Crystal; Symmetry; System; Functional; Result; lab value
orthorhombic LiScTiO4; #26; -; r2SCAN meta-GGA; volume per atom 10.7 Å³/atom; -
Nd3Au3Sb4; I-43d; -; r²SCAN+rVV10; volume per atom 25.2 Å³/atom; -
Mn4Ta2O9; P-3c1; -; r2SCAN meta-GGA; volume per atom 11.6 Å³/atom; -
orthorhombic Li2SiTeO6; #34; -; r²SCAN+rVV10; "mass density 4.79 g/cm^3; ΔE vs. competing phases 30 meV per atom; E_coh per atom 4.86 eV per atom"; -
Tl4TeO5; P41; -; r2SCAN meta-GGA; clamped-ion permittivity ε∞ computed with the r2SCAN functional 6.27; -
tetragonal K2GdInSe4; #121; -; r²SCAN+rVV10; volume per atom 28.2 Å³/atom; -
Tl3SbS4; P-1; -; DFT (PBE); "mass density 5.68 g/cm^3; ΔE vs. competing phases 4 meV per atom; E_coh per atom 2.92 eV per atom"; Tl3SbS4 (P1): density = 6.45 g/cm³ (X-ray density, X-ray diffraction)
CaBe(OH)4; I41/a; -; r²SCAN+rVV10; "mass density 2.39 g/cm^3; E_coh per atom 4.63 eV per atom"; -
tetragonal FeO (ferrous oxide); #131; -; r2SCAN meta-GGA; theoretical VBM–CBM gap 0.00 eV; -
triclinic RbIn2SbO6; #1; -; r2SCAN meta-GGA; formation enthalpy -1.76 eV per atom; -
orthorhombic CsCuScSe3; #63; -; r²SCAN+rVV10; volume per atom 26.3 Å³/atom; -
CaPb3Cl8; R-3m; -; HSE06+D3; magnetic moment 0.00 μB/atom; -
monoclinic Mg2In2Se5; #5; -; HSE06 hybrid DFT; theoretical smallest direct gap 2.34 eV; -
D022 VNi3; -; -; linear response in r²SCAN; electron-phonon mass enhancement parameter λ at the r2SCAN level 0.19; -
GdTa2Ge2; I4/mmm; -; r2SCAN meta-GGA; "shear elastic modulus 59 GPa; modulus of elasticity in tension 154 GPa"; -
VO2; C2/m; -; r2SCAN meta-GGA; "maximum local magnetic moment 1.08 Bohr magnetons; magnetization 0.00 T; energy of the lowest non-ferromagnetic order relative to the ferromagnetic state -4 meV per magnetic atom"; -
cubic KZnSb; #198; -; HSE06 hybrid DFT; theoretical VBM–CBM gap 1.51 eV; -
monoclinic RaLuCuSe3; #11; -; r2SCAN meta-GGA; "mass density 7.10 g/cm^3; ΔE vs. competing phases 31 meV per atom; E_coh per atom 4.61 eV per atom"; -
trigonal Ni2ZnAl2; #164; (0001) surface, nonmagnetic calculation; r2SCAN meta-GGA; work function Φ 4.40 eV; -
SbB3S6; Cc; -; r2SCAN meta-GGA; "mass density 2.00 g/cm^3; ΔE vs. competing phases 11 meV per atom; E_coh per atom 4.33 eV per atom"; -
BaLu3O4N; Cmc21; -; DFT (PBE); magnetic moment 0.00 μB/atom; -
LiMnO2; I41/a; -; r²SCAN+U; formation enthalpy -2.14 eV per atom; LiMnO2 (Pmmn): formation enthalpy = -839.4 kJ/mol (powder, 300 K)
orthorhombic Gd2AlGe2; #71; -; r2SCAN meta-GGA; "maximum local magnetic moment 7.18 Bohr magnetons; magnetization 1.58 T; absolute spin polarisation at the Fermi level 36 %; energy of the lowest non-ferromagnetic order relative to the ferromagnetic state 6 meV per magnetic atom"; -
NaBeF3; P21/c; -; r²SCAN+rVV10; magnetic moment 0.00 μB/atom; -